First-principles data

We ran hybrid DFT (HSE06) on YGeAsO6 (space group P312, No. 149) and found that its V/N is 11.2 A^3/atom.
When CaSiN2 (space group I-42d, No. 122) is calculated with DFT (r2SCAN), the V/N is 12.0 A^3/atom. When CaSiN2 (Pbca) is measured, the volume is 12.11 Å³/atom (150 K, diffraction).
When LiAlWMo2O8 (space group Cmc21) is calculated with hybrid DFT (HSE06), the V/N is 10.1 A^3/atom.
When ZnAl3As3S (space group Pmn2_1, No. 31) is calculated with HSEsol, the V/N is 21.7 A^3/atom.
We ran r²SCAN+rVV10 on ScIn7N8 (space group P3m1) and found that its V/N is 15.3 A^3/atom.
We ran r²SCANh on ordered Hg0.5Zn0.5SiAs1.5P0.5 (space group Pc, No. 7) and found that its V/N is 21.9 A^3/atom.
We ran r²SCAN+rVV10 on ordered KCd0.5Zn0.5P (space group Pmm2, No. 25) and found that its V/N is 25.7 A^3/atom.
We ran r²SCAN+rVV10 on BaAg3Se3 (space group Cmcm, No. 63) and found that its V/N is 25.9 A^3/atom.